DFT results

At the r2SCAN level, Ti2CoAg [I4/mmm] (remark: doubtful) shows a magnetic moment of 0.41 μ_B/atom. According to r2SCAN, Fe3 La1 Ta2 [P4/mmm, No. 123] (spins alternating (110) planes) has a magnetic moment of 0.00 μ_B/atom. According to r2SCAN, K1 O3 Ru1 [P21/c, No. 14] (+0.5% biaxial strain in the (001) plane) has a magnetic moment of 0.20 μ_B/atom. According to rev-vdW-DF2, H3 O1 V1 [Aem2, No. 39] has a magnetic moment of 0.40 μ_B/atom. According to HSE06, Cu3 O4 Sn1 [Pc, No. 7] has a magnetic moment of 0.13 μ_B/atom. At the LDA level, Co1 Fe1 Ni1 Pt1 [P2/m, No. 10] shows a magnetic moment of 1.32 μ_B/atom. Measurements on Co1 Fe1 Ni1 Pt1 (alloy, Fm-3m) find a saturation moment per atom of 1.452 μB (50 K, isothermal magnetization). At the PBEsol level, C3 Cr2 Ti2 [R-3m, No. 166] (on the lattice of Ti2Mo2C3) shows a magnetic moment of 0.42 μ_B/atom. At the HSE06 level, BaYbFe4O7 [I-4] (remark: 4f moments left out) shows a magnetic moment of 1.38 μ_B/atom. At the LDA level, Cr2 Fe1 S4 [Fd-3m, No. 227] shows a magnetic moment of 0.29 μ_B/atom. Experiment gives Cr2 Fe1 S4 (Fd-3m) a saturation moment per atom of 0.227 μB (spinel). At the HSE12 level, Fe3Cu4 [R3] (+1.5% biaxial strain in the (10-10) plane) (remark: doubtful: the cells may be in different spin or electronic states, so their differences needn't come from the stated change) shows a magnetic moment of 1.35 μ_B/atom. At the HSE06 level, NbCo6Ag5 [Cmmm] shows a magnetic moment of 0.94 μ_B/atom. According to HSE06, Ag2 Co1 O2 Se2 Sr2 [I4/mmm, No. 139] has a magnetic moment of 0.33 μ_B/atom. At the LDA (VWN) level, Au2 Ga1 Ti1 [P4/mmm, No. 123] shows a magnetic moment of 0.00 μ_B/atom. According to r2SCAN, Al1 Cr2 O6 Y1 [R3, No. 146] has a magnetic moment of 0.60 μ_B/atom. According to rev-vdW-DF2, Hf3 S4 Se4 V1 [P-3m1, No. 164] has a magnetic moment of 0.09 μ_B/atom. According to r2SCAN, TiMnO3 [R3c] (-2.4% biaxial strain in the (0001) plane) has a magnetic moment of 0.00 μ_B/atom. At the PBEsol level, NbNi2Fe [P4/mmm] shows a magnetic moment of 0.51 μ_B/atom. At the HSE06 level, RbAgRuCl6 [P312] (on the lattice of KAgRuCl6) shows a magnetic moment of 0.22 μ_B/atom. According to LDA, Ba2 Ir1 O6 Zn1 [Fm-3m, No. 225] has a magnetic moment of 0.21 μ_B/atom. According to vdW-DF-cx, Co2 Mn1 Ni4 Pt1 [P4/mmm, No. 123] has a magnetic moment of 1.07 μ_B/atom. At the PBEsol level, Mn2TiS4 [Cm] (+0.8% biaxial strain in the (001) plane) shows a magnetic moment of 0.39 μ_B/atom. At the PBEsol level, Mn1 Ni5 Pd2 [I4/mmm, No. 139] (on the lattice of MnNi5Cu2) shows a magnetic moment of 0.64 μ_B/atom. At the HSE06 level, NiVO4 [P2/c] (at 4.5 GPa) shows a magnetic moment of 0.17 μ_B/atom. At the PBEsol level, HfTaCr2C4 [R-3m] shows a magnetic moment of 0.36 μ_B/atom.